{"formula": "cubic NiNb", "sg": "No. 221", "xc": "OFR2", "density of states within about 0.2 eV of the Fermi level [states/eV per atom]": 1.442, "mean Fermi velocity [10⁵ m/s]": 3.341}
{"formula": "AuBe5-type UNi5", "case": "biaxially strained by +4.5% in the (111) plane, cell otherwise fixed", "xc": "DFT-PBEsol", "remark": "without LO-TO splitting", "top optical phonon [cm⁻¹]": 353}
{"formula": "Cd2Zn4S5Te", "sg": "P3", "case": "-3% biaxial strain in the (0001) plane", "xc": "PET-OMat-S (machine-learned potential)", "energy relative to the unstrained cell [meV/atom]": 15.76, "mean in-plane stress, positive in tension [GPa]": -3.701}
{"formula": "tetragonal Nb4Ge3", "sg": "No. 139", "xc": "rMS-RPBEl", "remark": "doubtful: it includes the strain energy of another functional's geometry", "energy of formation [eV per atom]": -0.35}
{"formula": "cubic CdO", "sg": "No. 225", "xc": "DFT-PBEsol", "density of states within about 0.2 eV of the Fermi level [states/eV per atom]": 0.235, "mean Fermi velocity [10⁵ m/s]": 2.388}
{"formula": "tetragonal CdAs2", "sg": "No. 98", "case": "(100) biaxial strain, ε = -1.6%", "xc": "DFT (r2SCAN)", "remark": "doubtful", "hole mass (harmonic mean over directions) [m_e]": 0.216, "observed": "unstrained CdAs2 (tetragonal, I4122): hole mass 0.094 m_e (single crystal, longitudinal, cyclotron resonance)"}
{"formula": "triclinic C20H20F6O4PS12", "sg": "No. 2", "xc": "HSE06+D3(BJ)", "volume [Å³ per atom]": 11.7, "observed": "volume 12.20 Å³/atom (293 K, diffraction)"}
{"formula": "monoclinic Sr2Ti2SnO8", "sg": "No. 12", "case": "keeping the Ca2Ti2SnO8 lattice", "xc": "DFT (r2SCAN)", "calculated band gap [eV]": 3.33}
{"formula": "Ti3SeTe5", "sg": "P3m1", "xc": "rev-vdW-DF2", "volume [Å³ per atom]": 25.7}
{"formula": "tetragonal WPt5", "sg": "No. 123", "case": "at 4 gigapascals", "xc": "DFT (r2SCAN)", "volume [Å³ per atom]": 15.2}
{"formula": "Mg2Sc2Pd3Pt9", "sg": "Cm", "case": "Cm order with 33% unlike pairs", "xc": "optB88-vdW", "remark": "doubtful: it includes the strain energy of another functional's geometry", "energy relative to the I4/mmm order [meV/atom]": 3.998}
{"formula": "trigonal Ta3WTi2C6", "sg": "No. 164", "case": "uniaxial strain ε = -1% along [11-20]", "xc": "vdW-DF3-opt1", "density of states within about 0.4 eV of the Fermi level [states/eV per atom]": 0.329, "energy relative to the unstrained cell [meV/atom]": 1.666, "uniaxial stress, positive in tension [GPa]": -5.074}
{"formula": "UPd2Al3", "sg": "P6/mmm", "xc": "hybrid DFT (HSE06)", "remark": "not the ground state", "calculated band gap [eV]": 0.00, "observed": "band gap 0 eV (a metal, no gap)"}
{"formula": "tetragonal IrPt8", "sg": "No. 139", "xc": "SevenNet-0 (machine-learned potential)", "bulk modulus [GPa]": 247}
{"formula": "hexagonal LaPt", "sg": "No. 194", "xc": "RPA@r²SCAN", "remark": "doubtful: it includes the strain energy of another functional's geometry", "energy of formation [eV per atom]": -1.05, "observed": "LaPt (Cmcm): formation enthalpy -199 kJ/mol (298 K, high temperature calorimetry)"}
{"formula": "Cr2NiCu", "sg": "P4/mmm", "xc": "EV93", "net moment [μB per atom]": 0.00}